First-principles data

Calculations on In8TeSSe6 (space group Cm) with PET-OMAD-S+D3(BJ) (machine-learned potential) yield an E_f of -0.4 eV atom⁻¹.
With r²SCAN, we obtain for a neutral Mo-on-Ru antisite in V2MoRu (space group Fm-3m) (32-atom cell) a mean outward relaxation of the nearest neighbours around the defect of 0.005 angstrom and a largest host-atom relaxation distance of 0.017 angstrom.
With r²SCAN, we obtain for SiO2 (space group P6222) a V/N of 14 Å3/atom. Experimentally, it has a volume of 13.23 Å³/atom (diffraction).
With GGA-PBE, we obtain for TaNbO5 (space group P1) (remark: doubtful: it includes the strain energy of another functional's geometry) a formation energy referenced to the Cm phases of Ta2O5 and Nb2O5 of 5.272 meV/atom.
With AM05, we obtain for the (1 1 1) facet of diamond (C) (H-passivated thin film, t = 18.5 Å) an ionization energy of 3.3 eV.
With LAK, we obtain for a neutral vacant Sn site (Va_Sn) in ordered Sn0.5Ge0.5O2 (space group Cmmm) (calculated in a cell of 24 atoms) (remark: doubtful) a total spin moment m_s of the cell of 4 μB.
Calculations on a neutral Se-on-Te antisite in WSeTe (space group P-6m2) (24-atom cell, from the pure elements) with PBE+D3(BJ) yield a formation energy of -0.8 eV.
With GGA-PBEsol, we obtain for arsenopyrite-type CoSb2 a V/N of 20 Å3/atom.
With PBE+D3, we obtain for the (1 0 0) facet of BaSi (barium silicide) (space group Cmcm) (10.1 Å slab) a DOS near E_F (about ±0.2 eV) of 0.719 states/eV per atom.
Calculations on the (11-20) surface of rhombohedral BiAlO3 (space group R3c) (8.0 Å film) with GGA-PBEsol yield a surface energy σ of 1.3 J m-2.
Calculations on Os2P2NCl (space group Pc) with LDA yield a V/N of 14 Å3/atom.
With GGA-PBE, we obtain for Cu on the Li site (Cu_Li) in NaTl-type LiAl (site fraction 1/16) a DOS near E_F (about ±0.4 eV) of 0.179 states/eV per atom.